First-principles data

orthorhombic NbMo4Si [Amm2] was studied in PET-OMat-S (machine-learned potential), where its volume equals 15.6 Å³ per atom.
Hg2GaAl [C2/m] was studied in DFT-LDA, where its volume equals 18.8 Å³ per atom.
When Zn4La (Cmcm) is measured, the volume is 20.01 Å³/atom (296 K, diffraction). tetragonal Zn4La [I4/mmm] was studied in r²SCAN, where its volume equals 18.9 Å³ per atom.
tetragonal MgGa2Te4 [P-42m] was studied in PET-OMat-S (machine-learned potential), where its volume equals 33.3 Å³ per atom.
orthorhombic W2PbP [Cmm2] was studied in GGA-PBEsol, where its volume equals 17.2 Å³ per atom.
trigonal ZrSiC2 [P3m1] (at 2.5 GPa) was studied in SOGGA11, where its volume equals 13.1 Å³ per atom.
Within PET-OMat-S (machine-learned potential), monoclinic Ba6Co2NiGe3 [Cm] is found to have a volume of 35.4 Å³ per atom.
tetragonal LaPt5P [P4/mmm] was studied in HISS+SOC, where its volume equals 16.9 Å³ per atom.
In the lab, unstrained CuSbS2 (Pnma) shows a volume of 20.70 Å³/atom (diffraction). Within r²SCAN, chalcostibite copper antimony disulfide (+1.2% uniaxial strain along [100]) is found to have a volume of 21.1 Å³ per atom.
monoclinic K2CaSnS4 [P2/m] was studied in HSE, where its volume equals 25.2 Å³ per atom.
orthorhombic ScPdCu [Cmcm] was studied in GGA-PBEsol, where its volume equals 15.9 Å³ per atom.
monoclinic Ti4TaWAl6 [C2/m] was studied in HSE, where its volume equals 15.8 Å³ per atom.